Calculated properties

When a sheet of BP is calculated with PET-OMat-S (machine-learned potential), the E_f is -0.04 eV/atom. We ran PBE+D3(BJ) on Al4Te2SeS (P3m1, #156) and found that its E_f is -0.48 eV/atom. When AlBNAs (P3m1, #156) is calculated with rev-vdW-DF2, the E_f is -0.03 eV/atom. When YSc4N5 (R-3m, #166) is calculated with PBEsol, the E_f is -2.02 eV/atom. We ran LAK on NaAgO (I4/mmm, #139) (initial space group I4/mmm) (remark: doubtful: it includes the strain energy of another functional's geometry) and found that its E_f is -1.03 eV/atom. We ran PBEsol on WRu3 (R-3m) and found that its E_f is 0.42 eV/atom. When wurtzite GaN (P63mc) is calculated with LDA, the E_f is -0.81 eV/atom. When it is measured, the formation enthalpy is -100 kJ/mol. When ZnSnGe2O4 (I4mm, #107) is calculated with PBE (remark: doubtful: it includes the strain energy of another functional's geometry), the E_f is -1.22 eV/atom. We ran PET-OMat-S (machine-learned potential) on MnCoNi2 (Pmm2, #25) and found that its E_f is -0.05 eV/atom. When YGa2Al3N6 (P3m1, #156) is calculated with PBEsol, the E_f is -1.10 eV/atom. When Ga3Al3N5P (Cm, #8) is calculated with PBE+D4, the E_f is -0.84 eV/atom. When HgZnSe2 (P3m1) is calculated with PBE+D3 (remark: doubtful: it includes the strain energy of another functional's geometry), the E_f is -0.43 eV/atom. We ran revPBE on MgZnO2 (R-3m, #166) (remark: doubtful: it includes the strain energy of another functional's geometry) and found that its E_f is -1.85 eV/atom. We ran PBE+U on LuAgNi6O8 (R-3) and found that its E_f is -1.24 eV/atom. We ran SevenNet-l3i5 (machine-learned potential) on TaNS (C2/m) (remark: doubtful: it relaxed to a cell whose proportions differ from the given one's by over 8%) and found that its E_f is -0.85 eV/atom. When IrNi7Ge2Si6 (Pm, #6) is calculated with PBEsol (remark: doubtful: it includes the strain energy of another functional's geometry), the E_f is -0.54 eV/atom.